Computed values

orthorhombic Cr2F12Li3Si (Fddd) | r2SCAN+U | ρ 3.10 g/cc | signed distance to the hull of all other phases (positive above) 78 meV per atom
triclinic In2Ni7O26Si8 (P1) | hybrid DFT (HSE06) | largest site-resolved magnetic moment 1.72 μB | μ_0M 0.16 T | energy change from FM to the most stable non-FM ordering 0.0 meV per magnetic atom
hexagonal AsCa3Li3P2 (P-62m) | DFT (r2SCAN) | bulk modulus B_0 51 GPa
CsBiTe2 (P-3m1) | r2SCAN+rVV10 | ΔH_f -0.73 eV per atom
monoclinic Na3O5PZn (P2_1) | DFT (r2SCAN) | ρ 3.08 g/cc | signed distance to the hull of all other phases (positive above) 71 meV per atom | cohesive energy 4.38 eV per atom
vacancy-ordered double perovskite rubidium hexabromotellurate(IV) | rev-vdW-DF2 | ρ 4.17 g/cc | signed distance to the hull of all other phases (positive above) -80 meV per atom
orthorhombic sodium lithium selenide (NaLiSe) (Pnma) | hybrid DFT (HSE06) | theoretical band gap 3.55 eV
MgAl2H8 (P2) | r2SCAN+rVV10 | ρ 1.44 g/cc | signed distance to the hull of all other phases (positive above) 41 meV per atom | cohesive energy 2.64 eV per atom; vs experiment: MgAl2H8 (P-3m1): density 1.1 g/cm³
rhombohedral holmium scandium sulfide (Ho3ScS6) (R-3) | r2SCAN+rVV10 (remark: 4f levels left out) | theoretical direct band gap 2.83 eV
monoclinic copper manganese fluoride (CuMnF4) (P2_1/c) | hybrid DFT (HSE06) | ΔH_f -2.39 eV per atom
Sr3Tb2Si3O12 (Ia-3d) | DFT (r2SCAN) | average volume per atom 13.3 Å³ per atom
tetragonal barium palladium zinc arsenide (Ba2PdZn3As4) (P-4m2) | r2SCAN+rVV10 | ρ 6.51 g/cc | signed distance to the hull of all other phases (positive above) 70 meV per atom | cohesive energy 3.40 eV per atom | total density of states (TDOS) at E_F 0.36 per eV per atom
monoclinic digallium trisulfide (P2_1/c) | hybrid DFT (HSE06) | theoretical band gap 3.47 eV; vs experiment: Ga2S3 (Cc): band gap 2.8 eV
monoclinic cesium lutetium hafnium oxide (CsLuHfO4) (P2_1/m) | DFT (r2SCAN) | magnetization M 0.00 Bohr magnetons per atom
rhombohedral AsO3Sc (R3m) | DFT (r2SCAN) | magnetization M 0.00 Bohr magnetons per atom
vacancy-ordered double perovskite Cs2TeCl6 (Fm-3m) | DFT (PBE) | ΔH_f -1.37 eV per atom
orthorhombic CaGe2H4Sr5 (Amm2) | r2SCANh | theoretical band gap 1.03 eV
trigonal sodium hafnium selenide (NaHfSe2) (P-3m1) | DFT (r2SCAN) | magnetization M 0.00 Bohr magnetons per atom
monoclinic sodium strontium rhenium oxide (NaSr2ReO6) (P2_1/c) | DFT (r2SCAN) | ρ 5.92 g/cc | signed distance to the hull of all other phases (positive above) -30 meV per atom | cohesive energy 5.45 eV per atom
ZrPd2Zn (Pmma) | DFT (r2SCAN) | ρ 9.54 g/cc | signed distance to the hull of all other phases (positive above) -18 meV per atom | cohesive energy 4.53 eV per atom | total density of states (TDOS) at E_F 0.26 per eV per atom
monoclinic lanthanum thorium tantalum oxide (LaThTaO6) (Cc) | hybrid DFT (HSE06) | theoretical band gap 5.50 eV
orthorhombic copper thiochromite (Pnnm) | DFT (PBE) | average volume per atom 18.0 Å³ per atom; vs experiment: CuCr2S4 (Fd-3m): volume 16.88 Å³/atom (diffraction)
monoclinic strontium nickel hafnium oxide (SrNiHf2O6) (C2/m) | r2SCAN+U (remark: the magnetic order is undecided) | magnetization M 0.20 Bohr magnetons per atom
CaAlB3O7 (Cmme) | an optimally tuned hybrid (PBE-based) | theoretical energy difference ΔE_g between the smallest direct and fundamental band gaps using the optimally tuned (OT) hybrid 0.00 eV | tuned percentage of short-range HF exchange 35.9 % | Wannier spread Ω of the orbital used for tuning 0.85 Å²
Na2ZnSiSe4 (C2) | DFT (r2SCAN) | magnetization M 0.00 Bohr magnetons per atom
TiBe2C2 (P-3m1) | r2SCAN+rVV10 | ΔH_f -0.57 eV per atom
rhombohedral selenium(II) bromide (R-3) | r2SCAN+D4 | magnetization M 0.00 Bohr magnetons per atom
triclinic lithium magnesium gallium hydride (LiMgGaH6) (P1) | DFT (PBEsol) | ΔH_f -0.10 eV per atom
Tl2CdSnTe4 (I-42m) | DFT (r2SCAN) | magnetization M 0.00 Bohr magnetons per atom
cubic Y-Fe-Co-Al compound Y6Fe14Co8Al (Fm-3m) | DFT (r2SCAN) | ρ 6.83 g/cc | signed distance to the hull of all other phases (positive above) 75 meV per atom | cohesive energy 4.63 eV per atom | total density of states (TDOS) at E_F 0.54 per eV per atom
orthorhombic rubidium potassium platinum telluride (RbK3Pt2Te4) (Pmm2) | hybrid DFT (HSE06) | theoretical direct band gap 2.14 eV
monoclinic barium cobalt oxide (Ba2CoO4) (P2_1/c) | hybrid DFT (HSE06) | electronic band gap at the HSE06 level 3.08 eV